First-principles data

Calculations on O1-CoO2 (P-3m1) with RPBE//rev-vdW-DF2 (remark: not checked against measurements; has imaginary modes; open d shells are described poorly without a U) yield a ΔEf of -0.68 eV/atom. Calculations on ScZn₁₂ (I4/mmm) with optB88-vdW//rev-vdW-DF2 (remark: not checked against measurements) yield a ΔEf of -0.13 eV/atom. Calculations on MoCl₃ (C2/c) with RPBE//rev-vdW-DF2 (remark: not checked against measurements; open d shells are described poorly without a U) yield a ΔEf of -0.81 eV/atom. Experimentally, MoCl3 (phase not stated) has a formation enthalpy of -387 kJ/mol (298 K). Calculations on TiSi (Pnma) with RPBE on rescaled r2SCAN geometries yield a ΔEf of -0.74 eV/atom. Experimentally, TiSi (orthorhombic, Pnma) has a formation enthalpy of -39.2 kcal/mol. With RPBE//rev-vdW-DF2, we obtain for MoB (I4₁/amd) (remark: not checked against measurements) a ΔEf of -0.51 eV/atom. Experimentally, MoB (I41/amd) has a formation enthalpy of -104 kJ/mol, or -0.538 eV per atom (at 298 K). With optB88-vdW//rev-vdW-DF2, we obtain for Hf₅Si₄ (P4₁2₁2) a ΔEf of -0.73 eV/atom. Calculations on TiZn16 (Cmcm) with RPBE//rev-vdW-DF2 (remark: not checked against measurements) yield a ΔEf of -0.05 eV/atom. With r2SCAN+rVV10 on rescaled r2SCAN geometries, we obtain for AuAl₂ (Fm-3m) a ΔEf of -0.47 eV/atom. When it is measured, the formation enthalpy is -30.2 kcal/mol (298 K).